Li2Ni3Co3TiO9 (space group No. 157) by DFT (r2SCAN) → modulus of rigidity 86 GPa, Young modulus 223 GPa
CsSnAs (space group No. 186) by DFT (r2SCAN) → modulus of rigidity 16 GPa, Young modulus 40 GPa
orthorhombic palladium monogermanide by DFT (r2SCAN) → modulus of rigidity 53 GPa, Young modulus 141 GPa
Cs2Ni3HfTe6 (space group No. 166) by DFT (r2SCAN) → modulus of rigidity 11 GPa, Young modulus 28 GPa
CuFeO2 (copper(I) ferrite) (space group No. 119) by r²SCAN+U → modulus of rigidity 16 GPa, Young modulus 47 GPa
low quartz (silicon(IV) oxide) by DFT (r2SCAN) → modulus of rigidity 44 GPa, Young modulus 96 GPa [experiment: shear modulus 44.3 GPa (295 K, Voigt-Reuss-Hill average of measured elastic constants), Young's modulus 76 GPa (quartz, single crystal, whisker, tensile along whisker axis)]
GaAl4As5 (space group Cmc21) by r²SCAN+rVV10 → modulus of rigidity 44 GPa, Young modulus 111 GPa
Ba3SiO (space group No. 176) by DFT (r2SCAN) → modulus of rigidity 15 GPa, Young modulus 39 GPa